DFT results

cubic V$_2$WMo [Fm$\bar{3}$m] (under 6 GPa) was studied in PET-MAD-S 1.6 (machine-learned potential), where its atomic volume equals 14.1 A^3/atom.

Within DFT-PBEsol, HfGeO4 [I41/amd] is found to have a formation energy of -2.64 eV per atom.

Within MACE-MPA-0 (machine-learned potential), hexagonal Nb$_6$As$_5$P [P$\bar{6}$2m] (at the lattice parameters of Mo$_6$As$_5$P) (remark: without LO-TO splitting) is found to have a top zone-centre optical mode of 409 cm-1.

Within sX-LDA, tetragonal GaAl$_2$Sb$_3$ [I$\bar{4}$m2] is found to have an atomic volume of 27.9 A^3/atom.

Fe6CoNi2Pd3 [C2/m] was studied in DFT-PBEsol, where its excess enthalpy over a mechanical mixture of Cmmm Fe$_2$NiPd and Cmmm Fe$_2$CoPd equals -0.230 meV per atom, its Poisson's ratio (Hill) equals 0.305, its aggregate compressional wave velocity V$_P$ equals 5.890 km/s, its polycrystalline shear wave velocity equals 3.119 km/s and its Debye temperature from elastic constants equals 452.7 K.

Mg2EuAs2 [P-3m1] (-1.5% biaxial strain in the (0001) plane, other dimensions held) was studied in DFT (LDA), where its mean density of states in a window of roughly ±0.2 eV centred on E$_F$ equals 0.897 states/eV per atom, its spin polarisation near the Fermi level equals 97.40 % and its maximum atom-resolved spin moment equals 6.731 Bohr magnetons.

Within r2SCAN+SOC, rhombohedral cesium hexafluoroaurate [R$\bar{3}$m] ((0001)-plane biaxial strain: +0.5%) is found to have an E$_{strained}$ − E$_{unstrained}$ of 0.110 meV per atom and a mean in-plane stress (negative in compression) of 0.189 GPa.

Within DFT-r2SCAN, ZrO2 [C2/m] (on the lattice of SnO2) is found to have a ⟨d$_{NN}$⟩ of 2.038 angstrom and a ⟨d⟩ from the Zr site to its 6 NNs of 2.076 angstrom.

rhombohedral magnesium metasilicate [R32] was studied in DFT-HSE06, where its calculated energy band gap equals 7.19 eV. In experiments on MgSiO3 (enstatite, Pbca), the band gap is 8.8 eV (300 K, normal-incidence specular reflectance).

AuPt2Sn [P4/mmm] was studied in optB88-vdW, where its calculated energy band gap equals 0.00 eV.

trigonal lithium iodide [P$\bar{3}$m1] (+1% uniaxial strain parallel to [1$\bar{1}$00]) was studied in HSE06+D3 (remark: without LO-TO splitting), where its top zone-centre optical mode equals 289 cm-1. Experiment gives LiI (Fm-3m) a highest zone-centre phonon of 144 cm⁻¹ (film, far-infrared transmission).

Within HSE12, hexagonal YScB$_4$ [P6/mmm] is found to have an elastic stiffness constant C$_{33}$ of 397.9 GPa, an elastic stiffness constant C$_{44}$ of 187.2 GPa, a Poisson's ratio (Hill) of 0.116, an aggregate compressional wave velocity V$_P$ of 9.952 km/s, a polycrystalline shear wave velocity of 6.560 km/s and a Debye temperature from elastic constants of 963.3 K.

monoclinic RuAsTe [P2$_1$/c] was studied in PET-MAD-S 1.6 (machine-learned potential), where its atomic volume equals 19.9 A^3/atom.

Within DFT-PBEsol, monoclinic calcium tungsten oxide [P2/c] is found to have a calculated energy band gap of 3.35 eV.

Within GLLB-SC, GeSSe [I212121] (remark: doubtful) is found to have a hole eff. mass (directional harmonic avg.) of 0.639 m_e.

Within DFT-r2SCAN, orthorhombic Ti$_3$Fe$_6$In$_2$Ga [Immm] (remark: doubtful) is found to have a magnetic moment of 0.92 Bohr magnetons per atom.